Compound; Symmetry; Case; Theory; Remark; Result; lab value
HgCr2Se4; Fd-3m; -; LAK; -; "longitudinal speed of sound 4.01 km/s; transverse speed of sound 2.06 km/s; Debye temperature 236 K"; Debye temperature 540 K (spinel, high temperature range)
YFe3; R-3m; -; vdW-DF2; -; "lattice constant a 5.212 Å; lattice constant c 24.757 Å"; a = 5.133, c = 24.6 Å (PuNi3 type)
NaInTe2; I4/mcm; -; AM05; -; "lattice constant a 8.309 Å; lattice constant c 7.160 Å"; a = 8.33, c = 7.27 Å (diffraction)
chrysoberyl (BeAl2O4); -; -; PBE0; -; "lattice constant a 9.390 Å; lattice constant b 5.466 Å; lattice constant c 4.416 Å"; a = 9.415, b = 5.481, c = 4.428 Å (diffraction, on the paper's own axes)
rocksalt CoO; -; -; vdW-DF-cx; the same as without the splitting, since it is a metal in vdW-DF-cx; highest phonon at Γ with LO-TO splitting 382 cm⁻¹; zone-centre LO phonon 520 cm⁻¹ (rock-salt, neutron scattering)
orthorhombic Y-Ga compound YGa; Cmcm; -; PBE0; -; energy of formation -0.75 eV/atom; formation enthalpy -140 kJ/mol (powder, high-temperature direct synthesis calorimetry)
triclinic RuP4; -; -; rev-vdW-DF2; -; "lattice constant a 4.738 Å; lattice constant b 7.179 Å; lattice constant c 7.564 Å; cell angle α 111.10 degrees; cell angle β 90.38 degrees; cell angle γ 100.49 degrees"; a = 4.713 Å (diffraction, on the paper's own axes)
monoclinic Li2ZrO3; C2/c; -; PBE0; -; energy of formation -2.85 eV/atom; formation enthalpy -1762.3 kJ/mol (298 K)
skutterudite CoP3; -; -; DFT (LDA); -; bulk modulus 175 GPa; bulk modulus 152 GPa (skutterudite)
tetragonal AgInS2; -; -; DFT-PBEsol; -; "lattice constant a 5.800 Å; lattice constant c 11.342 Å"; a = 5.82 Å (chalcopyrite, 300 K)
bismuthinite (Bi2S3); Pnma; on the r2SCAN+rVV10 structure; DFT-HSE06; -; calculated least direct gap 2.01 eV; Bi2S3 (Pnma): smallest direct gap 1.7 eV (electrodeposited film)
KNbO3; Pm-3m; -; vdW-DF2; -; volume 13.6 Å³/atom; KNbO3 (P4mm): volume 12.98 Å³/atom (diffraction)
CdP4; P21/c; -; PBE+D3; -; volume 20.1 Å³/atom; volume 20.67 Å³/atom (diffraction)
Magnéli phase V4O7; -; -; HSEsol; -; "lattice constant a 5.479 Å; lattice constant b 6.778 Å; lattice constant c 6.903 Å; cell angle α 63.49 degrees; cell angle β 71.33 degrees; cell angle γ 76.20 degrees"; a = 5.504 Å (four-circle X-ray diffraction, on the paper's own axes)
orthorhombic GeS; Pnma; -; r2SCANh; -; electronic permittivity 8.64; electronic permittivity 14.8 (along c)
monoclinic CaCuP2O7; P2_1/c; -; HSEsol; -; volume 11.6 Å³/atom; volume 11.77 Å³/atom (diffraction)